[DFT (PBEsol)] TiRh3In2 (space group P4/mmm): unit-cell edge length a = 3.073 angstrom, cell parameter along the c axis = 9.982 angstrom, mass density = 10.33 g/cm³, ⟨d_NN⟩ = 2.692 angstrom
[DFT (r2SCAN)] TaRuCo (space group P63/mmc): unit-cell edge length a = 4.223 angstrom, cell parameter along the c axis = 5.284 angstrom, mass density = 13.88 g/cm³, ⟨d_NN⟩ = 2.506 angstrom, smallest first-neighbour distance of ruthenium = 2.642 angstrom, longest Ru–X distance (X = first-shell neighbor) = 2.773 angstrom
[DFT (r2SCAN)] CsRbSbF5 (space group Amm2), -1.6% biaxial strain in the (100) plane: unit-cell edge length a = 7.063 angstrom, cell length b = 6.452 angstrom, cell parameter along the c axis = 13.93 angstrom, mass density = 4.553 g/cm³, ⟨d_NN⟩ = 2.269 angstrom, smallest first-neighbour distance of rubidium = 2.819 angstrom
[DFT (r2SCAN)] Ir-Al compound IrAl5 (space group No. 47), (010) in-plane biaxial strain of +2.4%: unit-cell edge length a = 2.930 angstrom, cell length b = 3.709 angstrom, cell parameter along the c axis = 8.439 angstrom, mass density = 5.923 g/cm³, ⟨d_NN⟩ = 2.695 angstrom, smallest first-neighbour distance of iridium = 2.697 angstrom
[DFT (r2SCAN)] perovskite potassium magnesium fluoride: unit-cell edge length a = 3.971 angstrom, mass density = 3.194 g/cm³, ⟨d_NN⟩ = 2.150 angstrom, smallest first-neighbour distance of magnesium = 1.985 angstrom, longest Mg–X distance (X = first-shell neighbor) = 1.985 angstrom [experiment: a = 3.986 Å (cubic perovskite), density = 3.15 g/cm³ (perovskite, single crystal, 293 K, bulk density)]
[hybrid DFT (HSE06)] BeCu2Cl4 (space group I-42m): unit-cell edge length a = 5.520 angstrom, cell parameter along the c axis = 9.701 angstrom, mass density = 3.122 g/cm³, ⟨d_NN⟩ = 2.122 angstrom, smallest first-neighbour distance of chlorine = 2.028 angstrom, longest Cl–X distance (X = first-shell neighbor) = 2.357 angstrom
[hybrid DFT (HSE06)] Ca3GeO (space group Imma), +1.5% biaxial strain in the (001) plane: unit-cell edge length a = 6.766 angstrom, cell length b = 9.571 angstrom, cell parameter along the c axis = 6.645 angstrom, mass density = 3.224 g/cm³, ⟨d_NN⟩ = 2.530 angstrom, smallest first-neighbour distance of oxygen = 2.377 angstrom [experiment: Ca3GeO (Imma): a = 6.69, b = 9.45, c = 6.69 Å (powder X-ray diffraction, on the paper's own axes)]
[hybrid DFT (HSE06)] CsRb2Ir3S6 (space group Cm), -1% biaxial strain in the (001) plane: unit-cell edge length a = 6.364 angstrom, cell length b = 11.02 angstrom, cell parameter along the c axis = 7.569 angstrom, mass density = 6.991 g/cm³, ⟨d_NN⟩ = 2.601 angstrom, smallest first-neighbour distance of iridium = 2.377 angstrom
[DFT (r2SCAN)] hafnium indium nitride (Hf3InN) (space group No. 63): unit-cell edge length a = 3.329 angstrom, cell length b = 11.75 angstrom, cell parameter along the c axis = 9.046 angstrom, mass density = 12.47 g/cm³, ⟨d_NN⟩ = 2.388 angstrom, average bond length from In to its 11 closest atoms = 3.082 angstrom
[DFT (r2SCAN)] Pd-Al compound PdAl2 (space group No. 225): unit-cell edge length a = 5.900 angstrom, mass density = 5.187 g/cm³, ⟨d_NN⟩ = 2.555 angstrom, shortest interatomic distance involving Pd = 2.555 angstrom
[DFT (r2SCAN)] Sn2GeSiO8 (space group No. 12): unit-cell edge length a = 9.046 angstrom, cell length b = 5.990 angstrom, cell parameter along the c axis = 4.541 angstrom, mass density = 6.293 g/cm³, ⟨d_NN⟩ = 1.856 angstrom, angle β between the conventional lattice vectors a and c = 91.18 °
[DFT (r2SCAN)] Y3RhGa3Si2 (space group P-62m): unit-cell edge length a = 6.869 angstrom, cell parameter along the c axis = 4.201 angstrom, mass density = 6.142 g/cm³, ⟨d_NN⟩ = 2.723 angstrom